Crystal & Space group & System & Functional & Remark & Highest optical phonon frequency at Γ [cm^-1] & experiment \\
\hline
NbP & I41md & - & MACE-MPA-0 (machine-learned potential) & without LO-TO splitting & 280 & highest zone-centre phonon 389.2 cm⁻¹ (non-centrosymmetric body-centred tetragonal (NbAs type), single crystal, 300 K, polarized micro-Raman) \\
GeSi$_2$C$_2$Sn & Imm2, orthorhombic & - & PET-OMAD-S (machine-learned potential) & without LO-TO splitting & 743 & - \\
CdHgZn$_2$S$_4$ & P3m1, trigonal & (10$\bar{1}$0) plane strained biaxially by +2% & Stillinger-Weber (force field) & without LO-TO splitting & 435 & - \\
zinc-blende AlP & F$\bar{4}$3m, cubic & (001) plane strained biaxially by +2.25% & PET-OMAD-S (machine-learned potential) & without LO-TO splitting & 422 & unstrained AlP (zincblende, F-43m): zone-centre TO phonon 54.5 meV \\
GeSi2 & P-3m1 & - & Tersoff (force field) & without LO-TO splitting & 519 & - \\
SnPN$_3$ & Amm2, orthorhombic & - & PBE+D3(BJ) & without LO-TO splitting & 1067 & - \\
InGaAl4Sb6 (indium gallium aluminum antimonide) & P3m1, trigonal & - & PET-OMat-S (machine-learned potential) & without LO-TO splitting & 316 & - \\
Sc$_3$SnGe & Pm$\bar{3}$m, cubic & - & r²SCAN & without LO-TO splitting & 396 & - \\
AlSb & - & (001) plane strained biaxially by -2.4% & PBE & without LO-TO splitting & 316 & unstrained AlSb (F-43m): highest zone-centre phonon 319 cm⁻¹ (infrared reststrahlen reflectivity) \\
InAlPSb & P3m1, trigonal & - & PBEsol & without LO-TO splitting & 404 & - \\
LiReO4 & Fd-3m & - & r²SCAN & without LO-TO splitting & 1019 & - \\
Li$_4$AsH & I4$_1$/a, tetragonal & - & PBE & without LO-TO splitting & 929 & - \\